Calculated properties

Within DFT (PBEsol), InGaBP3 (P3m1, no. 156) is found to have a volume of 19 Å³ per atom. Within MACE-MPA-0 (machine-learned potential), Pb3SeTe2 (P-3m1, no. 164) (at a pressure of 1 GPa) is found to have a volume of 33 Å³ per atom. TiGe (F-43m) was studied in DFT (PBE), where its volume equals 25 Å³ per atom. Bi4Ti3O12 (C2/m, no. 12) (+1.6% (001) biaxial strain) was studied in PET-OMat-S (machine-learned potential), where its volume equals 14 Å³ per atom. Measurements on unstrained Bi4Ti3O12 (Fmmm) find a volume of 12.97 Å³/atom (diffraction). Within PET-MAD-S 1.6 (machine-learned potential), scheelite SrWO4 (uniaxial strain ∥ [001]: +3.6%) is found to have a volume of 15 Å³ per atom. Within DFT (PBEsol), ScGa3O6 (Cm) is found to have a volume of 11 Å³ per atom. Within PET-OMAD-S (machine-learned potential), Sb4Bi3Br3 (C2/m, no. 12) (at a pressure of 2 GPa) is found to have a volume of 30 Å³ per atom. Within DFT (r2SCAN), Cd3STe2 (I4/mmm) is found to have a volume of 26 Å³ per atom. rock-salt HgTe (Fm-3m, no. 225) was studied in PET-MAD-S 1.6 (machine-learned potential), where its volume equals 28 Å³ per atom. Measurements on HgTe (F-43m) find a volume of 33.85 Å³/atom (diffraction). BaSrHf2O6 (P4/mmm, no. 123) (uniaxial strain ∥ [001]: -1%) was studied in DFT (PBE), where its volume equals 14 Å³ per atom. Within DFT-LDA, NaLiTe2 (P63/mmc, no. 194) is found to have a volume of 26 Å³ per atom. Within DFT (r2SCAN), GaAlAs2 (P3m1, no. 156) is found to have a volume of 23 Å³ per atom.